First-principles data

| Formula | Symmetry | System | Theory | Remark | Result | experiment |
|---|---|---|---|---|---|---|
| AlSiGeNbO$_8$ | I$\bar{4}$m2 | - | r²SCAN | - | calculated min. direct gap 4.172 eV | - |
| InGaAlAs$_3$ (indium gallium aluminum arsenide) | Fdd2 | - | HSE | doubtful: it includes the strain energy of another functional's geometry | total-energy difference E − E(ordered Cm) 3.967 meV per atom | - |
| Ge2SiN4 | Imma | +3.6% shear strain between [001] and [100] | GGA-PBEsol | doubtful | effective mass of electrons 0.37 mₑ | - |
| AlCu$_2$GaO$_4$ (aluminum copper gallium oxide) | P$\bar{3}$m1 | - | GGA-PBEsol | - | volume 10.4 Å³/atom | - |
| GaB$_3$N$_2$P$_2$ | Imm2 | - | PBE+D3(BJ) | - | volume 14.2 Å³/atom | - |
| half-Heusler TiPtGe | F-43m | +0.8% biaxial strain in the (001) plane | GGA-PBEsol | - | volume 17.4 Å³/atom | - |
| ZrTiO$_4$ (zirconium titanium oxide) | P2/c | biaxial ε$_∥$ = +1%, (010) plane | GGA-PBEsol | - | largest Zr–ligand distance in the first coordination shell 2.116 Å; ε$_⊥$ (normal to the (010) plane) -1.199 % | - |
| Rb$_5$Cl$_3$Br$_2$ | Immm | biaxial ε$_∥$ = +1%, (001) plane | GGA-PBEsol | - | largest Rb–ligand distance in the first coordination shell 3.420 Å; ε$_⊥$ (normal to the (001) plane) -0.817 % | - |
| ZB InAs | - | +2% axial strain in the [111] direction | HSEsol | - | calculated energy band gap 0.24 eV | unstrained InAs (zincblende, F-43m): band gap = 0.35 eV (300 K) |
| W$_3$MoO$_{12}$ (tungsten molybdenum oxide) | Pmm2 | -1.5% axial strain in the [001] direction | GGA-PBEsol | - | largest Mo–ligand distance in the first coordination shell 1.893 Å; average lateral strain 0.265 % | - |
| MgCl$_2$ (magnesium chloride) | P4$_2$/mnm | - | GLLB-SC | - | calculated energy band gap 8.32 eV | MgCl2 (R-3m): band gap = 7.5 eV (estimated from Cl K X-ray emission and absorption spectra) |
| intermetallic W$_7$Mo | C2/m | - | WC | - | mean density of states in a window of roughly ±0.2 eV centred on E$_F$ 0.488 states/eV per atom | - |